Simulation summary

strontium hafnium fluoride SrHfF6 (No. 166) / r²SCAN+rVV10 / formation energy: -4.14 eV/atom
MoBr2F (No. 71) / r²SCAN+rVV10 / volume: 24.0 Å³/atom
manganese cadmium phosphide Mn2CdP2 (No. 164) / r2SCAN / density: 5.17 g/cm³ / cohesive energy: 3.23 eV/atom
Cs2BaCaCl6 (Fm-3m) / HSE06 / formation energy: -2.44 eV/atom
ordered Rb0.5Na0.5InTe2 (No. 166) / r²SCAN+rVV10 / density: 5.42 g/cm³ / energy above competing phases: 83 meV/atom / cohesive energy: 2.87 eV/atom
Sb2O3 (C2/m) / r²SCAN+rVV10 / volume: 17.3 Å³/atom [observed: Sb2O3 (Fd-3m): volume = 17.34 Å³/atom (diffraction)]
beryllium aluminum chromium oxide BeAlCrO4 (No. 62) / r²SCAN+U / density: 4.21 g/cm³ / energy above competing phases: 16 meV/atom
potassium bismuth palladium oxide KBiPd2O4 (No. 123) / r²SCAN+rVV10 / bulk modulus: 96 GPa
Tl5Se2Br (No. 140) / HSE06, on r²SCAN+rVV10's cells / change in the HSE06 band gap for 1% of stretch in the plane: 98 meV
SmSI (No. 166) / PBE / volume: 36.2 Å³/atom [observed: volume = 32.42 Å³/atom (diffraction)]
Ca2Mg3Zn3Ge3 (P-62m) / r2SCAN / magnetic moment: 0.00 μB/atom
Ti2VO5 (Cmcm) / r²SCAN+U / magnetic moment: 0.38 μB/atom